DFT results

GGA-PBE predicts that a free-standing 2D crystal of TaMoSe4 (-1.5% uniaxial strain in its plane, at right angles to a shortest lattice vector) (remark: without LO-TO splitting) has a maximum zone-center phonon frequency (no LO-TO splitting) of 307 1/cm. PET-OMAD-S (machine-learned potential) predicts that Ti4SiAl3 [Cmmm] (remark: without LO-TO splitting) has a maximum zone-center phonon frequency (no LO-TO splitting) of 337 1/cm. PET-OMat-S (machine-learned potential) predicts that Ru2CoNiAl4 [R-3m, #166] (remark: without LO-TO splitting) has a maximum zone-center phonon frequency (no LO-TO splitting) of 341 1/cm. SevenNet-0 (machine-learned potential) predicts that CaZrPd4P4 [C2/m, #12] (remark: doubtful: it relaxed to a cell whose proportions differ from the given one's by over 8%; without LO-TO splitting) has a maximum zone-center phonon frequency (no LO-TO splitting) of 392 1/cm. MACE-MPA-0 (machine-learned potential) gives MgZn3O4 [Cm, #8] (+2.4% biaxial strain in the (100) plane, other dimensions held) (remark: without LO-TO splitting) a maximum zone-center phonon frequency (no LO-TO splitting) of 473 1/cm. LDA gives CsNS [Amm2, #38] (remark: without LO-TO splitting) a maximum zone-center phonon frequency (no LO-TO splitting) of 1057 1/cm. PBE+D3 gives B2AlP2As [P3m1, #156] (+2.4% uniaxial strain along [0001], other dimensions held) (remark: without LO-TO splitting) a maximum zone-center phonon frequency (no LO-TO splitting) of 720 1/cm. GGA-PBE gives CaC2-type BaO2 (remark: without LO-TO splitting) a maximum zone-center phonon frequency (no LO-TO splitting) of 881 1/cm. In experiments on BaO2 (I4/mmm), the highest zone-centre phonon is 843 cm⁻¹ (powder, Raman). r²SCAN predicts that rock-salt VC (remark: without LO-TO splitting) has a maximum zone-center phonon frequency (no LO-TO splitting) of 535 1/cm. GFN1-xTB (tight binding) predicts that cubic BAs [F-43m] (-2.4% biaxial strain in the (001) plane, other dimensions held) (remark: without LO-TO splitting) has a maximum zone-center phonon frequency (no LO-TO splitting) of 751 1/cm. Experimentally, unstrained BAs (zinc blende, F-43m) has a highest zone-centre phonon of 698 cm⁻¹ (single crystal, 294 K, Raman spectroscopy). PBE+D4 gives cubic SrF2 [Fm-3m] (at 2 GPa) (remark: without LO-TO splitting) a maximum zone-center phonon frequency (no LO-TO splitting) of 291 1/cm. Experiment gives SrF2 (fluorite, Fm-3m) at ambient pressure a highest zone-centre phonon of 383 cm⁻¹ (300 K). GGA-PBE gives cristobalite-type BPO4 (-2% biaxial strain in the (001) plane) (remark: without LO-TO splitting) a maximum zone-center phonon frequency (no LO-TO splitting) of 1083 1/cm. MACE-MPA-0 (machine-learned potential) gives RuNiAl4 [R-3m, #166] (remark: without LO-TO splitting) a maximum zone-center phonon frequency (no LO-TO splitting) of 298 1/cm. PET-OMat-S (machine-learned potential) predicts that NaAuCl2 [P4/mmm, #123] (remark: without LO-TO splitting) has a maximum zone-center phonon frequency (no LO-TO splitting) of 218 1/cm. PET-OMAD-S (machine-learned potential) predicts that K5SeCl3 [P-62m] (remark: without LO-TO splitting) has a maximum zone-center phonon frequency (no LO-TO splitting) of 183 1/cm. PBE+D3(BJ) gives rock-salt AgCl [Fm-3m, #225] (+2.4% biaxial strain in the (111) plane) (remark: without LO-TO splitting) a maximum zone-center phonon frequency (no LO-TO splitting) of 120 1/cm. Experimentally, unstrained AgCl (Fm-3m) has a highest zone-centre phonon of 119 cm⁻¹ (25 K, far-infrared reflection). PBE+D3(BJ) gives beta-GaS [P63/mmc, #194] (-2.25% biaxial strain in the (0001) plane, other dimensions held) (remark: without LO-TO splitting) a maximum zone-center phonon frequency (no LO-TO splitting) of 375 1/cm. As measured, unstrained GaS (β, P63/mmc) has a highest zone-centre phonon of 360.6 cm⁻¹ (single crystal, 298 K, A1g, highest Raman-active mode, Raman scattering). r²SCAN gives WMo2 [Fmmm, #69] (+1.5% biaxial strain in the (001) plane) (remark: without LO-TO splitting) a maximum zone-center phonon frequency (no LO-TO splitting) of 240 1/cm. GGA-PBEsol gives Hg4STe3 [Pmm2, #25] (remark: without LO-TO splitting) a maximum zone-center phonon frequency (no LO-TO splitting) of 231 1/cm. SevenNet-l3i5 (machine-learned potential) gives B2 RuAl [Pm-3m] (+1.2% uniaxial strain along [001]) (remark: without LO-TO splitting) a maximum zone-center phonon frequency (no LO-TO splitting) of 237 1/cm. rev-vdW-DF2 gives Ge2SSe [R-3m, #166] (remark: without LO-TO splitting) a maximum zone-center phonon frequency (no LO-TO splitting) of 194 1/cm. PET-MAD-S 1.6 (machine-learned potential) gives NaCuS [P4/nmm, #129] (remark: without LO-TO splitting) a maximum zone-center phonon frequency (no LO-TO splitting) of 261 1/cm. SevenNet-0 (machine-learned potential) predicts that MgGe3Zn2O6 [P3m1, #156] (remark: without LO-TO splitting) has a maximum zone-center phonon frequency (no LO-TO splitting) of 564 1/cm. SevenNet-0 (machine-learned potential) gives Sr2PbTiO6 [P4/mmm, #123] (remark: without LO-TO splitting) a maximum zone-center phonon frequency (no LO-TO splitting) of 723 1/cm.